Calculated properties

Compound & Space group & System & measured & Theory & Result \\
\hline
In5AlP5As & P3m1 & - & - & DFT-r2SCAN & formation energy -0.4 eV per atom \\
CH4N2Te & P4/nmm & - & - & HSE06+D3(BJ) & computed band gap 3.8 eV \\
Ge2SnTe4 & C2/m & -2.4% biaxial strain in the (001) plane & - & DFT-r2SCAN & computed band gap 0.0 eV \\
Pb3Mg5S8 & P3m1 & - & - & DFT-r2SCAN & density 3.901 g/cm³; mean distance to the nearest neighbour 2.535 Å; lattice constant a 4.093 Å; lattice constant c 29.33 Å; mean distance from the Mg site to its 4 nearest neighbours 2.463 Å \\
NaCuCoTeSe & P3m1 & - & - & SOGGA & net magnetic moment 0.3 μB per atom \\
KPF6 (potassium hexafluorophosphate) & R-3 & shear strain of +3.6% between the [0001] and [11-20] directions & - & DFT-PBEsol & mean electron effective mass 0.62 electron masses \\
delafossite ScCuO2 & R-3m & +4.5% biaxial strain in the (0001) plane & - & DFT-PBEsol & energy relative to the unstrained cell 31.84 meV/atom; mean in-plane stress, positive in tension 8.922 GPa \\
V2MoO8 & Cmm2 & - & - & DFT-PBEsol & mean electron effective mass 0.88 electron masses \\
In2Si2O7 (indium pyrosilicate) & Fd-3m & under biaxial strain of +2% in the (001) plane & - & GLLB-SC & mean electron effective mass 0.33 electron masses \\
W2Ru5 & R-3m & - & - & DFT-r2SCAN & density 14.50 g/cm³; mean distance to the nearest neighbour 2.700 Å; lattice constant a 2.727 Å; lattice constant c 46.60 Å; mean distance from the W site to its 12 nearest neighbours 2.733 Å \\
MgO (magnesium monoxide) & I4/m & - & MgO (Fm-3m): volume = 9.44 Å³/atom (diffraction) & DFT-r2SCAN & volume 14 Å³ per atom \\
Fe3Co3Pt2 & Fmmm & -2.25% biaxial strain in (010), no Poisson relaxation & - & DFT-PBEsol & net magnetic moment 1.6 μB per atom \\
YRh2Si2 & I4/mmm & - & - & DFT-HSE06 & density of states within about 0.4 eV of the Fermi level 0.318 states/eV per atom \\
SnTe2 (tin ditelluride) & Fd-3m & - & - & SevenNet-l3i5 (machine-learned potential) & bulk modulus 17 GPa \\
CaLaSe2 & P4/mmm & +0.75% biaxial strain in the (001) plane & - & HSEsol+SOC & density of states within about 0.2 eV of the Fermi level 0.250 states/eV per atom; mean Fermi velocity 8.977 10⁵ m/s; energy relative to the unstrained cell 1.681 meV/atom; mean in-plane stress, positive in tension 1.319 GPa \\
In3VO7 & R3m & under biaxial strain of +1% in the (0001) plane & - & DFT-PBEsol & volume 15 Å³ per atom \\